formula, space group, theory, remark, result, expt.
"C-terminated 3C-SiC(111) covered with 1/3 ML each of H, NC and SiH3 at +2.6% strain", -, DFT-PBEsol, -, reaction energy for surface grafting 0.353 eV per site, -
NaVO2(OH)2, #62, DFT-r2SCAN, -, enthalpy of formation -1.9 eV atom⁻¹, -
Hg3PCl3, P-3m1, DFT-r2SCAN, -, clamped-ion dielectric permittivity ε(∞) 5.34, -
TaON, #12, DFT-HSE06, -, theoretical band gap 3.4 eV, "optical gap 2.15 eV (roughly, at an unstated temperature)"
"Li/S co-doped ZnTe (Li: 10^18.85 cm⁻³, S: 10^20.7 cm⁻³, growth temperature: 1000 °C, anion share: 1)", -, HSE (33% exact exchange) defect energies in mass action, -, log10 p (cm^-3) 18.87; decimal logarithm of the compensation charge density in cm⁻³ 16.4; dopant supersaturation -0.189 eV, -
ThIrGe2, #71, DFT-r2SCAN, -, enthalpy of formation -0.9 eV atom⁻¹, -
CaLu2O4, #62, DFT-HSE06, -, theoretical band gap 5.3 eV, -
Ca4AsCl5, #71, r2SCAN+rVV10, -, calculated density 2.63 g/cm^3; crystal binding energy relative to isolated atoms 4.31 eV atom⁻¹, -
"TiN on nitride planes Al·Al·Al·Al·Al·Al·Al on GaN at −2.4% strain, In in channel plane 2", -, PBE, planes in order from the GaN, areal carrier density 14.4 10¹²/cm²; mean value of the barrier height 1.94 eV; smallest buckling amplitude among the nitride planes 0.61 Å; depth of the 2DEG 3.82 Å; subband level spacing ΔE_sub 1.03 eV, -
NaScTe2, #166, DFT-HSE06, -, theoretical band gap 1.4 eV, "band gap 1.2 eV (powder, optical absorption)"
NaNiCoO4, #10, DFT-r2SCAN, -, V/N 11 A^3/atom, -
BaYSb, #139, r2SCAN+rVV10, -, enthalpy of formation -1.0 eV atom⁻¹, -